Simulation summary

Formula	Symmetry	Case	Functional	Remark	Result	experiment
TeSe	P63mc	-	PBEsol	-	near-Fermi-level density of states (DOS, window half-width ≈ 0.2 eV) 0.402 states/eV per atom; mean magnitude of the group velocity on the Fermi surface 3.207 10⁵ m/s; energy relative to the P1 phase 375.0 meV atom⁻¹	-
Cs2HfCl4Br2	C2/m	-	LDA	-	mean atomic volume 28 A^3/atom	-
Sc4RhCo2Zn	R-3m	-	HSE06	doubtful: a missing or small moment may come from starting with too little spin, or none	near-Fermi-level density of states (DOS, window half-width ≈ 0.2 eV) 0.300 states/eV per atom	-
Rb4HgP2	R-3m	-	PBEsol	-	formation enthalpy -0.4 eV atom⁻¹	-
Mg2NiGa3	R-3m	-	SevenNet-l3i5 (machine-learned potential)	-	elastic stiffness c44 24.29 GPa; maximum zone-centre phonon frequency ω_max of the modelled cell 280.1 cm⁻¹; ν_H 0.371; longitudinal sound speed in the polycrystalline material 4.583 km s⁻¹; S-wave velocity of the polycrystalline material 2.076 km s⁻¹; Debye temperature (elastic) 274.8 K	-
RbVBr3	P63/mmc	uniaxial [1-100] strain of -1.5%	r²SCAN	-	mean atomic volume 31 A^3/atom	unstrained RbVBr3 (P63/mmc): volume 29.85 Å³/atom (diffraction)
MnNiN2	I-42d	-	r²SCAN	-	mean atomic volume 10 A^3/atom	-
Hf5RhRu4	P4/mmm	+2% biaxial strain in the (001) plane	PET-OMat-S (machine-learned potential)	-	mean atomic volume 18 A^3/atom	-
RuRh2Al3	P-3m1	-	mBEEF	doubtful: it includes the strain energy of another functional's geometry	formation enthalpy -1.2 eV atom⁻¹	-
MnPtSeS3	Cm	-	TASK	-	magnetic moment per atom 0.5 μB per atom	-
Ti2MoGe6	C222	biaxially strained by +1% in the (001) plane	PBEsol	-	near-Fermi-level density of states (DOS, window half-width ≈ 0.2 eV) 0.335 states/eV per atom; elastic strain energy 3.046 meV atom⁻¹; average in-plane stress (σ_xx + σ_yy)/2 (tensile > 0) 3.095 GPa	-
NbIrGa5	P4/mmm	at 15 GPa	MGGAC	-	near-Fermi-level density of states (DOS, window half-width ≈ 0.2 eV) 0.405 states/eV per atom	-